DFT results

Compound & Symmetry & System & expt. & Method & Remark & Result \\
\hline
Zr$_{5}$NbAu$_{2}$ & P-4m2 & - & - & OFR2 & - & volume 19.9 Å³/atom \\
Ti$_{6}$Sn$_{2}$O & P-3m1 & neutral interstitial oxygen, supercell size: 27 atoms, reference: pure elements & - & GGA-PBEsol & - & defect formation energy -3.28 eV \\
Nb3AgHg & Fmm2 & - & - & r²SCAN & - & density of states within about 0.4 eV of the Fermi level 0.565 states/eV per atom; shear modulus (Hill average) 53.54 GPa; Young's modulus (Hill average) 142.9 GPa; energy of mixing from Nb3Ag2 and Nb3Hg2 in the I4/mmm structure -24.45 meV/atom; Poisson's ratio (Hill average) 0.335; longitudinal speed of sound in a polycrystal 4.497 km/s \\
Sn2Ge2S3Se5 & Pm & sheet, 2 layers & - & rVV10 & doubtful & electron affinity 6.05 eV \\
Pd$_{3}$Pt$_{9}$Al$_{4}$ & Amm2 & - & - & r²SCAN & - & density of states within about 0.4 eV of the Fermi level 0.540 states/eV per atom \\
In$_{7}$GaTe$_{2}$Se$_{6}$ & Pm & neutral indium-site vacancy (site 2 of 7), supercell of 32 atoms & - & PBEsol+D3(BJ) & doubtful & net spin moment of the cell 0.319 μB; largest spin moment on one atom 0.049 μB \\
PdZrAs$_{2}$ & - & thin film exposing the (100) face, ca. 8 Å thick, in the ordered crystal's own setting, outermost Pd sites occupied by Zn & - & GGA-PBEsol & - & mean distance to the nearest neighbour 2.615 Å; height between the outermost atoms 6.118 Å; distance from a replaced site to the nearest atom of the rest of the film 2.524 Å \\
NaYIn$_{2}$I$_{6}$ & R3 & neutral iodine-site vacancy (site 1 of 2), supercell size: 30 atoms, reference: pure elements & - & optB88-vdW & doubtful: it includes the strain energy of another functional's geometry & defect formation energy 3.64 eV \\
Ga$_{3}$As$_{2}$Sb & P-4m2 & neutral gallium-site vacancy (site 2 of 3), supercell size: 24 atoms, reference: pure elements & - & GGA-PBEsol & - & defect formation energy 2.25 eV \\
Cu$_{2}$ZnBr$_{4}$ & I-42m & (101)-oriented surface, 14.9 Å thick & - & HSE & - & theoretical band gap 3.13 eV \\
Cs$_{2}$AsP$_{2}$ & C2/m & - & - & vdW-DF3-opt1 & - & energy of formation -0.51 eV/atom \\
MgGeN2 & P21/c & - & MgGeN2 (Pna21): band gap 4.28 eV (film, optical transmittance) & HSE12 & - & theoretical band gap 4.28 eV \\